Calculated properties

## hcp Ni in P63/mmc
optB86b-vdW results
volume per atom: 10.6 Å^3/atom
measured: Ni (Fm-3m): volume = 10.94 Å³/atom (293 K, diffraction)

## Ga₂AlP₂Sb in I4̄m2
SCAN results
volume per atom: 22.8 Å^3/atom

## As₄Se₅ in P2₁/m, at 1.5 GPa
HSE06+D3(BJ) results
volume per atom: 24.2 Å^3/atom

## In₂Ga₂Sb₃As in P3m1
PET-MAD-S 1.6 (machine-learned potential) results
bulk modulus B: 47 GPa

## RuIr₂CuAl₄ in P4mm
MS-PBEl results
remark: doubtful: it includes the strain energy of another functional's geometry
heat of formation: -0.78 eV atom⁻¹

## CdI2-type HfTe₂, at 1.5 GPa
LDA results
lowest q = 0 optical phonon frequency ν_opt (minus sign if imaginary): 108.4 cm-1

## Ni₂Ge in P6₃/mmc, -2% biaxial strain in the (0001) plane
r2SCAN results
unit-cell parameter a: 3.900 Å
cell parameter along the c axis: 5.113 Å
theoretical density: 9.369 g/cm^3
mean distance to the closest neighbouring atom: 2.353 Å
shortest Ge–X distance (X in the first shell): 2.252 Å
longest Ge bond length in the first coordination shell: 2.589 Å
measured: unstrained Ni2Ge (NiAs type, P63/mmc): a = 3.96 Å

## BaSrIn2N2 in Imma
rev-vdW-DF2 results
volume per atom: 23.0 Å^3/atom